DFT results

Task: estimate the GW (G0W0@r2SCAN) result for SbS2 (C2/m).
Answer: theoretical E_gap 1.61 eV

Q: What does r2SCAN give for CuGe2SSe2 (P3m1)?
A: The theoretical E_gap is 0.00 eV.

Task: estimate the r2SCANh result for CuRuF6 (P-31c) (cell parameters taken from RuAgF6).
Answer: theoretical E_gap 0.28 eV

Task: estimate the TASK result for Mn3FePd4 (P4/mmm) (remark: not the ground state).
Answer: theoretical E_gap 0.00 eV

Task: estimate the sX-LDA result for Sn2Ge5Te7 (R-3m).
Answer: theoretical E_gap 0.31 eV

Q: What does PBEsol give for cubic FeSrO3 (+2% (111) biaxial strain)?
A: The theoretical E_gap is 0.00 eV.
Experiment gives FeSrO3 (Pm-3m) a band gap of 0.0 eV (film, ellipsometry).

Task: estimate the revTPSS result for WPtTe4 (R-3m).
Answer: theoretical E_gap 0.00 eV

Task: estimate the PBEsol+DMFT result for CdI2-type NiO2.
Answer: theoretical E_gap 0.97 eV

Task: estimate the M08-SO result for C16H11N3 (P-1) (at 2 GPa).
Answer: theoretical E_gap 4.59 eV

Task: estimate the r2SCAN result for IrNiPd4 (Amm2) (-1.5% biaxial strain in the (001) plane).
Answer: theoretical E_gap 0.00 eV

Task: estimate the PBEsol result for CoFe6 (R-3m) (at 1.5 GPa).
Answer: theoretical E_gap 0.00 eV

Q: What does B1WC give for BaLi2GeS3Se (Cm)?
A: The theoretical E_gap is 3.00 eV.

Task: estimate the GLLB-SC result for MgPbSSe (R3m) (+2.4% uniaxial strain along [0001], other dimensions held).
Answer: theoretical E_gap 1.57 eV

Task: estimate the HSE06 result for 2H-CuScO2 (P6_3/mmc) (uniaxially strained by +0.75% along [0001]).
Answer: theoretical E_gap 3.73 eV
As measured, unstrained CuScO2 (phase not stated) has an optical gap of 3.3 eV.

Task: estimate the SCAN result for Al3Ni4MgCa2 (P-4m2) (uniaxially strained by +0.8% along [001]).
Answer: theoretical E_gap 0.00 eV

Q: What does LDA give for Pt4ZrS7Se3 (P3m1) (remark: doubtful: the smearing may have much effect on the result)?
A: The theoretical E_gap is 0.00 eV.

Task: estimate the optPBE-vdW result for Zn2SbMn3O8 (R-3m) (remark: not the ground state).
Answer: theoretical E_gap 0.00 eV

Task: estimate the HSE06 result for MnMgRb2F6 (P4/mmm) (+1% (001) biaxial strain) (remark: not the ground state).
Answer: theoretical E_gap 5.09 eV

Q: What does r2SCAN give for NbScCaBaO6 (R3)?
A: The theoretical E_gap is 3.68 eV.

Q: What does LDA give for L10 FeNi (P4/mmm) (uniaxially strained by -1.5% along [100]) (remark: not the ground state)?
A: The theoretical E_gap is 0.00 eV.

Task: estimate the HSE06 result for Al2Zr2TeSe (P4mm) (+2% biaxial strain in the (110) plane).
Answer: theoretical E_gap 0.00 eV

Q: What does HSE06 give for PbSr2Ba2GeS8 (Pm)?
A: The theoretical E_gap is 2.46 eV.

Task: estimate the GW (G0W0@r2SCAN) result for Ba4As2O (I4mm).
Answer: theoretical E_gap 1.36 eV

Q: What does LDA give for MoTa2Cd (P4/mmm) (cell parameters taken from CdZr2Mo)?
A: The theoretical E_gap is 0.00 eV.